DFT results

C2 Ti1 W1 in #25 | GGA-PBEsol | E_f -0.15 eV atom⁻¹
ordered ScTa0.5Nb0.5O4 in #5 | GGA-PBE | CBM effective mass 2.38 mₑ
GeSi11 in Cm, +2.4% biaxial strain in the (001) plane | optB88-vdW | CBM effective mass 0.29 mₑ
Hf2 Nb1 O6 in #164 | GGA-PBEsol | near-Fermi-level density of states (DOS, window half-width ≈ 0.2 eV) 0.689 states/eV per atom
Co3Ge2 in P-6m2 | GGA-PBEsol | a 3.883 Å | lattice parameter c 4.803 Å | density 8.527 g/cm3 | mean distance to the closest neighbouring atom 2.308 Å | shortest Co–X distance (X in the first shell) 2.242 Å | longest Co bond length in the first coordination shell 2.561 Å
Cd1 Mn2 Ni1 in #123 | GGA-PBE | atomic volume 15.1 Å3/atom
CuFeCr4S8 in F-43m | GGA-PBE (remark: not the ground state) | net magnetization 1.07 Bohr magnetons per atom [observed: Fe0.5Cu0.5Cr2S4 (alloy, F-43m): saturation moment per atom = 0.4571 μB (4 K, SQUID magnetometry)]
C3 V2 W1 in #139 | GGA-PBE | atomic volume 9.6 Å3/atom
C6 Si5 Ta1 in #156 | GFN1-xTB (tight binding) | calculated band-gap energy 0.00 eV
FeSi-type RuSi in P213 | DFT-LDA | incompressibility 237 GPa
S4 V1 W1 in #187, biaxially strained by -3% in the (0001) plane | DFT-LDA | net magnetization 0.00 Bohr magnetons per atom
ZrMoC2 in R-3m, -1.2% uniaxial strain along [0001] | optB88-vdW | atomic volume 11.5 Å3/atom
Nb1 O4 V1 in #113, -2.4% biaxial strain in (110), no Poisson relaxation | GGA-PBEsol | net magnetization 0.33 Bohr magnetons per atom
Bi2 Cl8 Hg3 S2 in #12 | r2SCAN+D3(BJ) | a 13.03 Å | unit cell dimension b 7.426 Å | lattice parameter c 9.290 Å | density 5.681 g/cm3 | mean distance to the closest neighbouring atom 2.588 Å | conventional unit-cell parameter β 117.2 degrees [observed: a = 12.938, b = 7.383, c = 9.261 Å (on the paper's own axes); Bi2 Cl8 Hg3 S2 (monoclinic): density = 5.744 g/cm³ (X-ray density)]
Pt1 S2 Se2 Zr1, 2D sheet, strained +0.75% along both in-plane axes | PET-OMat-S (machine-learned potential) (remark: without LO-TO splitting) | top zone-centre optical mode 353 1/cm
Ge2 Ni1 Pt3 Si2 in #6 | SCAN | near-Fermi-level density of states (DOS, window half-width ≈ 0.2 eV) 0.265 states/eV per atom
Ge1 I3 K1 in #160 | mBJ | CBM effective mass 0.35 mₑ
ordered Zr0.5Ti0.5Si in #11, biaxially strained by +3% in the (100) plane | r2SCAN+rVV10 | calculated band-gap energy 0.00 eV
bcc V, under 20 GPa | PET-OMAD-S (machine-learned potential) | atomic volume 11.7 Å3/atom [observed: V (Im-3m) at ambient pressure: volume = 13.83 Å³/atom (298 K, diffraction)]
Cu3 Mg1 S2 Se2 in #156 | GGA-PBEsol (remark: doubtful: it includes the strain energy of another functional's geometry) | E_f -0.34 eV atom⁻¹
NaC12 in P6/mmm | rev-vdW-DF2 | calculated band-gap energy 0.00 eV
B1 Ni3 in #62, +1.2% [010] uniaxial strain | r2SCAN meta-GGA | a 5.129 Å | unit cell dimension b 6.635 Å | lattice parameter c 4.323 Å | density 8.437 g/cm3 | mean distance to the closest neighbouring atom 2.006 Å | shortest B–X distance (X in the first shell) 2.005 Å [observed: B1 Ni3 (Pnma): a = 5.227, b = 6.613, c = 4.39 Å (powder XRD, on the paper's own axes); unstrained B1 Ni3 (orthorhombic, Pnma): density = 8.2 g/cm³ (theoretical density)]
ordered Hg0.25Zn0.75S in #156 | GGA-PBEsol | calculated direct gap Eg,dir 0.825 eV
cadmoselite (CdSe), biaxially strained by -2.4% in the (0001) plane | r2SCAN meta-GGA | lowest Γ-point phonon frequency excluding acoustic modes (imaginary reported as negative) 31.02 1/cm
wurtzite SiC, wurtzite starting geometry | GGA-PBE | lowest Γ-point phonon frequency excluding acoustic modes (imaginary reported as negative) 257.1 1/cm | ⟨ε∞⟩ 7.078 [observed: electronic permittivity = 6.84 (along c, long-wavelength limit of Cauchy fit to measured indices)]
ordered Hf0.5Zr0.5S1.5Se0.5 in #156 | PBE+D3(BJ) | E_f -1.60 eV atom⁻¹
Ru2 Ta1 Ti1 in #123 | GGA-PBEsol (remark: without LO-TO splitting) | top zone-centre optical mode 275 1/cm
Fe1 Ge1 Mn1 in #194 | GGA-PBEsol | calculated band-gap energy 0.00 eV
Cd1 Pb1 Se2 in #187 | PBE+D3(BJ) | a 4.328 Å | lattice parameter c 16.58 Å | density 5.899 g/cm3 | mean distance to the closest neighbouring atom 2.707 Å
hcp Os | DFT-LDA | atomic volume 13.6 Å3/atom [observed: volume = 13.98 Å³/atom (diffraction)]
BaSrHfZrO6 in R-3m, +2% uniaxial strain along [1-100] | GGA-PBEsol | CBM effective mass 0.48 mₑ
Al2 B2 N3 Sb1 in #38 | DFT-LDA (remark: doubtful: it includes the strain energy of another functional's geometry) | E_f -0.36 eV atom⁻¹